First-principles data

compound, space group, system, theory, remark, result, experimental value
BaMg₂As₂O₈, R3̄, under an applied pressure of 3 GPa, r2SCAN, -, theoretical direct band gap 4.572 eV, -
MgMoO4, Cmcm, -, HSE06, -, theoretical direct band gap 5.468 eV; m_h* (harmonic average over directions) 1.281 mₑ, "MgMoO4 (C2/m): band gap 4.97 eV (single crystal, optical absorption edge)"
PbMgZn2Se2Te2, Cm, -, B1WC, -, theoretical direct band gap 2.227 eV, -
BaHfSb₂O₈, C2/m, with the lattice vectors of BaHfAs₂O₈, HISS, -, theoretical direct band gap 5.168 eV, -
chalcopyrite BeSiAs₂, -, -, DD-r2SCANH, -, theoretical direct band gap 1.756 eV, -
WSnS₂Se₂, R3m, -, HSE06, doubtful, theoretical direct band gap 1.617 eV, -
wurtzite indium monoantimonide, -, shear strain of +1.5% between the [0001] and [11̄00] directions, HSE12, -, theoretical direct band gap 0.609 eV; ΔE vs. the undeformed cell 0.561 meV atom⁻¹; shear component of the stress tensor 0.346 GPa, "unstrained InSb (zincblende, F-43m): band gap 0.18 eV (298 K)"
LiTiPdGa, F4̄3m, -, HSE06, -, theoretical direct band gap 1.672 eV; m_h* (harmonic average over directions) 0.825 mₑ, -
CaSe₃, Aea2, with the lattice vectors of CaS₃, HSE06, -, theoretical direct band gap 0.728 eV, -
KAgSe, P4/nmm, shear strain of +3.6% between the [001] and [110] directions, PBEsol, -, theoretical direct band gap 0.385 eV, -
strontium monoaluminate (SrAl₂O₄), Fd3̄m, -, HISS, -, theoretical direct band gap 6.483 eV, SrAl2O4 (P21): optical gap 6.5 eV (onset of fundamental absorption in VUV spectra)
ScBr2Cl, P1, -, LDA, -, theoretical direct band gap 3.006 eV, -
Sr2AuP, Fm-3m, -, HSE06, -, theoretical direct band gap 1.309 eV, -
CdMgAsO₄F, C2/c, -, B1WC, -, theoretical direct band gap 4.121 eV, -
NaScSe₂, P3̄m1, -, LDA+SOC, -, theoretical direct band gap 1.608 eV, -
SrO₃, Aea2, shear strain of +3% between the [100] and [010] directions, M11, -, theoretical direct band gap 10.20 eV, -